## orthorhombic AlScMgO$_{4}$ (Imma)
DD-r²SCANH results
calculated smallest direct gap: 7.643 eV

## NbPt (Pmma), +1.8% shear strain between [010] and [001]
HSE06 hybrid DFT results
remark: without LO-TO splitting
highest zone-center phonon: 209 cm-1

## hexagonal RuY (P6$_{3}$/mmc)
optPBE-vdW results
formation energy: -0.31 eV/atom

## hexagonal ZnLaSi (P6$_{3}$/mmc)
r2SCAN meta-GGA results
resistivity from phonons at 300 K (in the basal plane): 46.77 μΩ cm
resistivity from phonons at 300 K (along c): 82.02 μΩ cm
electron-phonon coupling constant λ: 0.525
electrons' mean free path at 300 K: 3.469 nm

## NiAs-type NbS
AM05+SOC results
density of states within about 0.2 eV of the Fermi level: 0.665 states/eV per atom
mean Fermi velocity: 5.323 10⁵ m/s

## monoclinic ordered PbSn$_{2}$Te$_{0.5}$Se$_{2.5}$ (C2)
PBE0+SOC results
remark: doubtful: the cells may differ in a second way, such as a distortion that only some of them made, so their differences needn't come from the stated change
calculated band gap: 0.81 eV

## Ba2SrSO6 (Fm-3m)
SCAN+rVV10 results
formation energy: -2.53 eV/atom

## tetragonal YGeS (P4/nmm)
r2SCAN meta-GGA results
formation energy: -1.55 eV/atom

## trigonal Al$_{3}$Ga$_{2}$InAs$_{6}$ (P3m1)
DFT (PBEsol) results
lowest optical phonon at the zone centre (negative if imaginary): 32.66 cm⁻¹

## orthorhombic ordered Sn$_{0.5}$Ge$_{0.5}$ (Pmna)
DFT-LDA results
volume: 27.1 Å³/atom

## rhombohedral TiVCN (R3m), at 7.5 GPa
HISS results
remark: without LO-TO splitting
highest zone-center phonon: 780 cm-1

## tetragonal Al$_{4}$Co$_{5}$Ge (P4/mmm)
MACE-MPA-0 (machine-learned potential) results
lowest optical phonon at the zone centre (negative if imaginary): 92.96 cm⁻¹

## rhombohedral ordered AlAs$_{0.2}$Sb$_{0.8}$ (R3m), +2% uniaxial strain along [1-100]
HSE06 hybrid DFT results
mean transverse strain: -0.471 %

## cubic TiGeO$_{4}$ (F$\bar{4}$3m)
GW (G0W0@r²SCAN) results
calculated band gap: 7.18 eV

## YCuOSe (P4/nmm), at 7.5 GPa
DFT (PBEsol) results
volume: 14.7 Å³/atom

## Zr2CS MAX phase (P63/mmc), -3% biaxial strain in the (10-10) plane
r2SCAN meta-GGA results
volume: 14.9 Å³/atom
measured: unstrained Zr2CS (P63/mmc): volume 15.12 Å³/atom (diffraction)

## PdAl2 (Fm-3m), +2.4% biaxial strain in the (001) plane
DFT (PBEsol) results
density of states within about 0.2 eV of the Fermi level: 0.389 states/eV per atom
mean Fermi velocity: 10.39 10⁵ m/s
energy relative to the unstrained cell: 8.924 meV/atom
mean in-plane stress, positive in tension: 3.390 GPa

## rhombohedral Sb$_{3}$Se$_{2}$ (R$\bar{3}$m)
WC results
volume: 27.8 Å³/atom

## NaScTe2 (R-3m)
PET-OMat-S (machine-learned potential) results
formation energy: -1.19 eV/atom

## CsO2F2 (C2/m)
HSE06 hybrid DFT results
remark: doubtful: it relaxed to a cell whose proportions differ from the given one's by over 8%
lowest optical phonon at the zone centre (negative if imaginary): -93.43 cm⁻¹

## beta-Si$_{3}$N$_{4}$, +2.25% shear strain between [0001] and [11-20]
r2SCAN meta-GGA results
energy relative to the unstrained cell: 1.797 meV/atom
shear stress: 2.460 GPa

## tetragonal In$_{2}$Pd$_{4}$La (I4/mmm)
PET-MAD-S 1.6 (machine-learned potential) results
lowest optical phonon at the zone centre (negative if imaginary): 60.65 cm⁻¹

## monoclinic Sn$_{2}$SrCs$_{2}$Se$_{2}$S$_{2}$ (C2/m)
PET-MAD-S 1.6 (machine-learned potential) results
shear modulus (Hill average): 10.75 GPa
Young's modulus (Hill average): 27.51 GPa
highest zone-centre vibration of the computed cell: 271.8 cm⁻¹
Poisson's ratio (Hill average): 0.280
longitudinal speed of sound in a polycrystal: 2.822 km/s
transverse speed of sound in a polycrystal: 1.559 km/s

## orthorhombic CoSi (Pnma)
WC results
density of states within about 0.2 eV of the Fermi level: 0.557 states/eV per atom